Simulation summary

* Mg2Zr5O12 in P-1: r²SCAN electronic dielectric permittivity εel (r2SCAN meta-GGA) 4.37
* BaBi2Nb2O9 in I4/mmm: HSE calculated band gap 2.84 eV [experiment: band gap = 3.3 eV (tetragonal)]
* BeZnO₂ in Pna2₁, temperature: 300: Boltzmann equation in r2SCAN Tr(κL)/3 (r2SCAN, T = 300 K) 22.9 W/mK, 300 K lattice thermal conductivity (LTC) in the lowest-κ direction from r2SCAN Boltzmann transport calculations 20.78 W/mK, max-to-min anisotropy ratio of the phonon thermal conductivity at room temperature from r²SCAN BTE calculations 1.15, r2SCAN Boltzmann-equation mean phonon linewidth relative to frequency at room temperature 0.91 %, coherence fraction κC/(κP + κC) at room temperature from r2SCAN BTE calculations 1.60 %
* monoclinic LuAM: HSE calculated direct band gap 5.79 eV, calculated band gap including spin-orbit coupling 5.76 eV
* Sc₂S₃ (scandium(III) sulfide) in Fddd, gap: G0W0, wavelength: 589, thickness: 500: r2SCAN with independent particles and G0W0's gap, at long wavelengths long-wavelength refractive index (IPA) 2.52, long-wavelength birefringence in the independent-particle approximation 0.013
* Cr₃ScMg₂S₈ in R3̄m: HSE calculated band gap 2.63 eV
* Sc2GeTe in R-3m: the Boltzmann equation for a metal (on r2SCAN's electron-phonon coupling, with PBEsol's spin-orbit correction) electron λ_mfp (300 K, r2SCAN, any SOC correction applied) 24.3 nm, resistivity due to phonon scattering at room temperature, calculated with the r2SCAN functional and any correction for spin-orbit interaction 25.45 μΩ cm, r2SCAN square-wire resistivity ρ (w = 8 nm, T = 300 K, any SOC correction included) 92.4 μΩ cm, Drude transport lifetime τtr at room temperature 42.3 fs, r2SCAN electrical resistivity anisotropy ratio (max/min, including any SOC correction) 1.11, lowest principal value of ρe-ph at room temperature from r2SCAN with any correction for spin-orbit interaction 24.59 μΩ cm
* InKTe₂ (100) in I4/mcm: r2SCAN+rVV10 γ_surf 0.31 J/m2
* La₄GeTe₃ (010) in Cmmm: GGA-PBEsol γ_surf 0.55 J/m2
* Zn₂SiO₅ (101) in Imm2: r²SCAN γ_surf 0.71 J/m2
* MgCaLiSiN₃ in C2/m: G0W0 with the Bethe-Salpeter equation (from r2SCAN) (remark: estimated for the indirect exciton, with the direct one at 4.71 eV) calculated Eg^opt (G0W0+BSE) 4.21 eV [experiment: MgCaLiSiN3 (C2/m): band gap = 4.6 eV (powder, doped, UV/vis reflectance edge)]
* Co₂Sc₆H in P2₁/c: r²SCAN density 4.00 g/cm^3, energy above the convex hull of competing phases 41 meV/atom, cohesive energy per atom 4.21 eV atom⁻¹, total DOS at the Fermi energy 0.89 per eV per atom
* 2H-molybdenum ditelluride: DD-r2SCANH with spin-orbit coupling calculated band gap 1.05 eV [experiment: band gap = 1.0 eV (2H, bulk, indirect)]
* NaCl-type gadolinium bismuthide: r2SCAN, with independent particles extinction coefficient k of the film at 365 nm 1.98, film RI at 365 nm 2.96
* CdBe2Se3 in Cmc21: HSE calculated band gap 3.44 eV
* AlIn₃N₄ in Cm: r2SCANh calculated direct band gap 1.37 eV, calculated band gap including spin-orbit coupling 1.38 eV, density 6.31 g/cm^3, energy above the convex hull of competing phases 70 meV/atom
* Sc3IrO in Cmcm: r²SCAN modulus of elasticity in shear 55 GPa, Young's modulus of elasticity 146 GPa
* Co₆ScGe₆ (112̄2) in P6/mmm: r²SCAN γ_surf 1.57 J/m2
* Cu2InBSe4 in I-4, (100) surface: r2SCAN+rVV10 γ_surf 0.77 J/m2
* Ag2CdSiSe2S2 in C2: r2SCAN+rVV10 formation enthalpy -0.48 eV atom⁻¹
* CaAg2Ga in Pnma, (111) surface: r²SCAN vacuum work function 3.58 eV
* BaTi₂O₅ (barium dititanate) in Pnma: r²SCAN r2SCAN-BTE phonon thermal conductivity at room temperature, maximised over all directions 5.34 W/mK
* InNi₂Sc₂ (201) in P4/mbm, no spin: r2SCAN+rVV10 vacuum work function 3.87 eV
* ZrHf₂O in Cc: LDA compression modulus 163 GPa